| compound | space group | case | method | result | experimental value |
|---|---|---|---|---|---|
| Sr$_2$H$_3$B$_5$O$_{11}$ | C2 | neutral boron self-interstitial, 42-atom host supercell | DFT-HSE06 | calculated largest eigenvalue gap in the neighborhood of the Fermi level 3.971 eV; calculated gap between the highest occupied and lowest unoccupied levels 2.693 eV; total magnetic moment per cell 1 Bohr magnetons; largest atomic spin magnetic moment 0.171 Bohr magnetons | - |
| Al7NAs6 | R3 | - | DFT-HSE06 | calculated largest eigenvalue gap in the neighborhood of the Fermi level 2.009 eV; calculated gap between the highest occupied and lowest unoccupied levels 2.009 eV | - |
| trirutile-type Ta$_2$MgO$_6$ | - | carbon atom occupying an oxygen lattice site (site 1 of 2), 1 out of 24 | DSH | calculated largest eigenvalue gap in the neighborhood of the Fermi level 2.681 eV; calculated gap between the highest occupied and lowest unoccupied levels 2.681 eV; total magnetic moment per cell 2 Bohr magnetons; largest atomic spin magnetic moment 1.099 Bohr magnetons | Ta2MgO6 (P42/mnm): optical gap = 4.28 eV (at an unstated temperature, from the absorption edge in transmission, on a single crystal) |
| VNi$_2$PO$_7$ | Cm | - | DFT (LDA) | calculated largest eigenvalue gap in the neighborhood of the Fermi level 0.433 eV; calculated gap between the highest occupied and lowest unoccupied levels 0.433 eV | - |